{"compound": "SrFe2P4", "space_group": "I4/mmm", "method": "PBE", "atomic volume [Å^3/atom]": 17}
{"compound": "Eu2Ir2HgSn3", "space_group": "Cm, monoclinic", "method": "r2SCAN", "magnetization M [Bohr magnetons per atom]": 1.7}
{"compound": "Cs2Cu2ZrSe4", "space_group": "C222", "method": "r2SCAN+rVV10", "calculated band-gap energy [eV]": 2.0}
{"compound": "Ta2Co", "space_group": "Pnma, orthorhombic", "method": "PBE", "atomic volume [Å^3/atom]": 16, "observed": "Ta2Co (I4/mcm): volume 15.49 Å³/atom (diffraction)"}
{"compound": "KPt2Se3", "space_group": "R-3m, rhombohedral", "method": "HSE06", "calculated band-gap energy [eV]": 1.5}
{"compound": "Cs2NaAu6Bi", "space_group": "Fm-3m, cubic", "method": "r2SCAN", "ρ_calc [g/cm^3]": 8.38, "cohesive energy [eV atom⁻¹]": 2.44, "N(E_F) [per eV per atom]": 0.15}
{"compound": "CuFe2CrS5", "space_group": "Pm", "method": "r2SCAN", "magnetization M [Bohr magnetons per atom]": 0.0}
{"compound": "CsPd2Hg3", "space_group": "P6/mmm, hexagonal", "method": "r2SCAN+rVV10", "elastic shear modulus [GPa]": 17, "Young's modulus [GPa]": 47}
{"compound": "LiRh4SbAs2", "space_group": "P4/mmm", "method": "r2SCAN", "incompressibility [GPa]": 133}
{"compound": "CaInBr3", "space_group": "Cmcm", "method": "r2SCAN+rVV10", "ρ_calc [g/cm^3]": 4.13, "E_hull (compound itself excluded from the hull) [meV atom⁻¹]": -3, "cohesive energy [eV atom⁻¹]": 3.54}
{"compound": "CoF3", "space_group": "C2/c, monoclinic", "system": "transition: Néel", "method": "r2SCAN+U linear response, Monte Carlo", "AFM transition temperature T_N from linear-response J_ij [K]": 357, "observed": "CoF3 (perovskite): Néel temperature 460 K"}
{"compound": "Ac3AgSnS7", "space_group": "P21, monoclinic", "method": "HSE06", "atomic volume [Å^3/atom]": 27}
{"compound": "PdCr2O6", "space_group": "P42/mnm, tetragonal", "method": "PBE", "largest atomic magnetic moment [Bohr magnetons]": 1.43, "magnetization [T]": 0.00, "abs((N_↑ − N_↓)/(N_↑ + N_↓)) at E_F [%]": 0.0, "lowest energy among non-FM spin configurations, referenced to FM [meV per magnetic atom]": -36}
{"compound": "CaFeO2Cl", "space_group": "C2/m, monoclinic", "method": "r2SCAN", "largest atomic magnetic moment [Bohr magnetons]": 3.67, "magnetization [T]": 0.00, "lowest energy among non-FM spin configurations, referenced to FM [meV per magnetic atom]": -177}
{"compound": "K2V(CN2)2N", "space_group": "Cmm2", "method": "r2SCAN", "atomic volume [Å^3/atom]": 17}
{"compound": "Ag4Mn3O8", "space_group": "P4332, cubic", "method": "r2SCAN+U", "remark": "the magnetic order is undecided", "magnetization M [Bohr magnetons per atom]": 0.6}